Simulation summary

| Compound | Symmetry | Case | Functional | Remark | Result | measured |
|---|---|---|---|---|---|---|
| 4H-gold | - | +0.75% strain applied along the [0001] axis | PBEsol | doubtful: the k-mesh, or the interpolation on it, may be too coarse | DOS near EF (about ±0.2 eV) 0.295 states/eV per atom | - |
| tetragonal Cd₂SSe | No. 129 | 1.5 GPa | rVV10 | doubtful | DOS near EF (about ±0.2 eV) 0.112 states/eV per atom | - |
| tetragonal Hg₂SSe | No. 123 | - | r2SCAN+SOC | - | DOS near EF (about ±0.2 eV) 0.453 states/eV per atom; Fermi velocity averaged over the Fermi surface 5.091 10⁵ m/s | - |
| trigonal Sn₂CuAu | No. 164 | +3.6% strain applied along the [0001] axis | PBEsol+SOC | - | DOS near EF (about ±0.2 eV) 0.331 states/eV per atom; Fermi velocity averaged over the Fermi surface 11.01 10⁵ m/s | - |
| orthorhombic SnSi₂CGe₂ | No. 44 | - | r2SCAN | - | DOS near EF (about ±0.2 eV) 0.219 states/eV per atom | - |
| cubic LiMg | No. 221 | with the lattice vectors of MgAg | r2SCAN | - | DOS near EF (about ±0.2 eV) 0.370 states/eV per atom; Fermi velocity averaged over the Fermi surface 9.989 10⁵ m/s | - |
| monoclinic Al₂CuTi₃ | No. 10 | -1% equibiaxial strain in (001) | PBE | - | DOS near EF (about ±0.2 eV) 1.023 states/eV per atom; degree of spin polarisation around EF -9.45 %; maximum atom-resolved spin moment 0.292 μ_B; E_strain 2.474 meV atom⁻¹; mean in-plane stress σ∥ (positive = tensile) -2.429 GPa | - |
| rhombohedral In₂CTe | No. 160 | +2% equibiaxial strain in (0001) | PBEsol+D3(BJ) | - | DOS near EF (about ±0.2 eV) 0.017 states/eV per atom | - |
| orthorhombic MoWN₂ | No. 25 | - | LAK | - | DOS near EF (about ±0.2 eV) 0.514 states/eV per atom; Fermi velocity averaged over the Fermi surface 5.539 10⁵ m/s | - |
| tetragonal cobalt(II) sulfide | No. 129 | - | LDA | - | DOS near EF (about ±0.2 eV) 0.968 states/eV per atom; Fermi velocity averaged over the Fermi surface 2.608 10⁵ m/s; degree of spin polarisation around EF 21.52 %; maximum atom-resolved spin moment 0.212 μ_B | - |
| hexagonal AlInTi₄O₂ | No. 187 | +1.6% equibiaxial strain in (101̄0) | r2SCAN | - | DOS near EF (about ±0.2 eV) 0.643 states/eV per atom | - |
| orthorhombic Mo₂WTaP₄ | No. 25 | -1.6% equibiaxial strain in (001) | RPBE | - | DOS near EF (about ±0.2 eV) 0.384 states/eV per atom; E_strain 10.51 meV atom⁻¹; mean in-plane stress σ∥ (positive = tensile) -7.074 GPa | - |
| tetragonal Zn₂EuGe₂ | No. 139 | with the lattice vectors of EuNi₂Ge₂ | PBE | doubtful | DOS near EF (about ±0.2 eV) 0.384 states/eV per atom; degree of spin polarisation around EF 34.91 % | - |
| cubic nickel | No. 229 | - | PW91 | - | DOS near EF (about ±0.2 eV) 1.645 states/eV per atom; Fermi velocity averaged over the Fermi surface 2.716 10⁵ m/s; degree of spin polarisation around EF -62.40 %; maximum atom-resolved spin moment 0.570 μ_B | Ni (Fm-3m): ordered moment = 0.62 μB (for Ni, neutron scattering) |
| HfZr2Ti2N5 | R-3m | - | RPBE | - | DOS near EF (about ±0.2 eV) 0.352 states/eV per atom | - |
| hexagonal CrGdGe₃ | No. 194 | - | PBEsol | - | DOS near EF (about ±0.2 eV) 0.425 states/eV per atom; degree of spin polarisation around EF -63.02 %; maximum atom-resolved spin moment 6.663 μ_B | - |
| TiSSe | - | 2D slab | BLYP | - | DOS near EF (about ±0.2 eV) 0.250 states/eV per atom | - |
| trigonal AlGa₃N₃Sb | No. 156 | - | vdW-DF-C09 | - | DOS near EF (about ±0.2 eV) 0.167 states/eV per atom | - |
| monoclinic Ru₅W₂Ta₃ | No. 10 | 12 GPa | PBE | - | DOS near EF (about ±0.2 eV) 0.606 states/eV per atom | - |
| Ta3NbC4 | Pm-3m | - | revPBE | doubtful | DOS near EF (about ±0.2 eV) 0.342 states/eV per atom | - |
| rhombohedral SnPbAs₂ | No. 160 | with the lattice vectors of PbGeAs₂ | PBE+D3(BJ) | - | DOS near EF (about ±0.2 eV) 0.214 states/eV per atom; Fermi velocity averaged over the Fermi surface 3.828 10⁵ m/s | - |
| tetragonal MoH | No. 131 | - | optB86b-vdW | - | DOS near EF (about ±0.2 eV) 0.570 states/eV per atom; Fermi velocity averaged over the Fermi surface 4.863 10⁵ m/s | - |
| Pt3N | P6322 | - | r2SCAN | - | DOS near EF (about ±0.2 eV) 0.422 states/eV per atom | - |
| tetragonal GaInAs₂ | No. 123 | - | PW91 | - | DOS near EF (about ±0.2 eV) 0.397 states/eV per atom; Fermi velocity averaged over the Fermi surface 8.491 10⁵ m/s | - |
| rhombohedral AlGa₂InSe₆ | No. 146 | - | optB86b-vdW | doubtful | DOS near EF (about ±0.2 eV) 0.013 states/eV per atom | - |
| Co | Fm-3m | - | LDA | - | DOS near EF (about ±0.2 eV) 1.217 states/eV per atom; Fermi velocity averaged over the Fermi surface 3.568 10⁵ m/s; degree of spin polarisation around EF -73.62 %; maximum atom-resolved spin moment 1.643 μ_B | Co (cubic close-packed (fcc), nanocrystalline, Fm-3m): ordered moment = 1.8 μB (film, 21.6 nm, for Co, 300 K, SQUID magnetometry) |
| Nb3Mo3CoAg | R3 | +1.5% biaxial strain in the (0001) plane, other dimensions held | PBE | - | DOS near EF (about ±0.2 eV) 1.172 states/eV per atom; degree of spin polarisation around EF 11.62 %; maximum atom-resolved spin moment 1.031 μ_B; E_strain 8.879 meV atom⁻¹; mean in-plane stress σ∥ (positive = tensile) 6.093 GPa | - |
| monoclinic SiSI₂ | No. 12 | - | r2SCAN | - | DOS near EF (about ±0.2 eV) 0.442 states/eV per atom | - |
| orthorhombic Bi₂CuAg | No. 71 | - | PBE | - | DOS near EF (about ±0.2 eV) 0.425 states/eV per atom; Fermi velocity averaged over the Fermi surface 8.087 10⁵ m/s | - |
| TaMoS4 | P-6m2 | +2.25% shear strain between [1-100] and [11-20] | LDA+SOC | - | DOS near EF (about ±0.2 eV) 0.377 states/eV per atom | - |
| orthorhombic HgCsSe | No. 63 | with the lattice vectors of CsAuSe | PBE | - | DOS near EF (about ±0.2 eV) 1.012 states/eV per atom | - |
| monoclinic WHfO₅ | No. 6 | +4.5% equibiaxial strain in (100) | WC | doubtful | DOS near EF (about ±0.2 eV) 0.109 states/eV per atom | - |